According to WC, a neutral vacant Ag site ($\mathrm{Va_{Ag}}$) in chalcopyrite AgAlS$_{2}$ (calculated in a cell of 40 atoms) has a computed maximum gap around the Fermi energy of 1.968 eV and a computed E$_{LUMO}$ − E$_{HOMO}$ of 0.000 eV. Experiment gives undoped AgAlS2 (I-42d) a band gap of 3.13 eV (single crystal, room-temperature gap).

At the AM05 level, the neutral Ba self-interstitial ($\mathrm{Ba_{i}}$) in BaRhBiO$_{6}$ (barium rhodium bismuth oxide) (No. 149) (calculated in a cell of 27 atoms) shows a computed maximum gap around the Fermi energy of 0.734 eV and a computed E$_{LUMO}$ − E$_{HOMO}$ of 0.000 eV.

According to PBE0, P at the S position ($\mathrm{P_{S}}$) in Cu$_{2}$InBS$_{4}$ (No. 82) (1 out of 20) has a computed maximum gap around the Fermi energy of 1.498 eV, a computed E$_{LUMO}$ − E$_{HOMO}$ of 1.315 eV, a net spin magnetization integrated over the cell of 1 μ_B and a maximum spin magnetic moment on a single atom of 0.205 μ_B.

At the AM05 level, Ca4Bi2O (I4/mmm) shows a computed maximum gap around the Fermi energy of 0.848 eV and a computed E$_{LUMO}$ − E$_{HOMO}$ of 0.848 eV.

At the r2SCAN+D3(BJ) level, N substituting for O (site 8 of 9) in Al2O3 (Pm) (1 in 18) shows a computed maximum gap around the Fermi energy of 2.868 eV and a computed E$_{LUMO}$ − E$_{HOMO}$ of 2.033 eV. Measurements on undoped Al2O3 (α (sapphire), R-3c) find a band gap of 8.8 eV.

At the HSE06 level, BiAs$_{2}$S$_{4}$ (No. 1) shows a computed maximum gap around the Fermi energy of 1.964 eV and a computed E$_{LUMO}$ − E$_{HOMO}$ of 1.964 eV.

At the HSE06 level, a neutral vacant Cs site ($\mathrm{Va_{Cs}}$) in CsZnAs (cesium zinc arsenide) (No. 187) (calculated in a cell of 36 atoms) shows a computed maximum gap around the Fermi energy of 1.117 eV and a computed E$_{LUMO}$ − E$_{HOMO}$ of 0.000 eV.

At the rev-vdW-DF2 level, W2Mo2SSe7 (P3m1) shows a computed maximum gap around the Fermi energy of 0.619 eV and a computed E$_{LUMO}$ − E$_{HOMO}$ of 0.619 eV.

At the HSE06 level, a neutral vacant Cs site ($\mathrm{Va_{Cs}}$) in CsCdCl$_{2}$Br (No. 123) (calculated in a cell of 40 atoms) (remark: doubtful: the k-mesh, or the interpolation on it, may be too coarse) shows a computed maximum gap around the Fermi energy of 2.398 eV.

At the HSE06 level, Hf at the vanadium position ($\mathrm{Hf_{V}}$) in B-V$_{2}$O$_{5}$ (25% Hf doping) (remark: doubtful) shows a computed maximum gap around the Fermi energy of 1.900 eV. As measured, undoped V2O5 (layered bulk V2O5, Pmmn) has an optical gap of 2.35 eV (optical measurement from earlier literature).

According to HSE06, Pd substituting for Ge in Bi4Ge3O12 (I-43d) (1 in 6) (remark: doubtful) has a computed maximum gap around the Fermi energy of 1.473 eV. Measurements on undoped Bi4Ge3O12 (eulytite, I-43d) find a band gap of 4.1 eV (298 K, approximate value).

According to HSE06, substitutional Cl on the O site (site 2 of 3) in CsTaP2O8 (#12) (1 of 24 replaced) (remark: doubtful: a hybrid seldom loses a moment, so this one has probably kept a false state from its start) has a computed maximum gap around the Fermi energy of 5.012 eV, a computed E$_{LUMO}$ − E$_{HOMO}$ of 0.000 eV, a net spin magnetization integrated over the cell of 0.000 μ_B and a maximum spin magnetic moment on a single atom of 0.000 μ_B.

At the SCAN+rVV10 level, Sn at the Fe position ($\mathrm{Sn_{Fe}}$) in FeAsO$_{4}$ (No. 5) (1 out of 4) (remark: doubtful: the moment doesn't fit the electron count, so bands are partly filled on this k-mesh) shows a computed maximum gap around the Fermi energy of 2.281 eV and a computed E$_{LUMO}$ − E$_{HOMO}$ of 0.000 eV.

According to HSE06, KIn$_{2}$ClBr$_{2}$ (No. 139) has a computed maximum gap around the Fermi energy of 2.254 eV and a computed E$_{LUMO}$ − E$_{HOMO}$ of 2.254 eV.

According to DD-r2SCANH, Mo at the Ca position ($\mathrm{Mo_{Ca}}$) in CaGa$_{4}$O$_{7}$ (calcium gallium oxide) (No. 15) (1 out of 4) (remark: doubtful) has a computed maximum gap around the Fermi energy of 2.679 eV.

At the r2SCAN+SOC level, Sb at the P position ($\mathrm{Sb_{P}}$) (next to 3 Al and 1 In) in ordered In$_{0.25}$Al$_{0.75}$P$_{0.75}$As$_{0.25}$ (No. 38) (1 out of 12) shows a computed maximum gap around the Fermi energy of 1.278 eV and a computed E$_{LUMO}$ − E$_{HOMO}$ of 1.278 eV.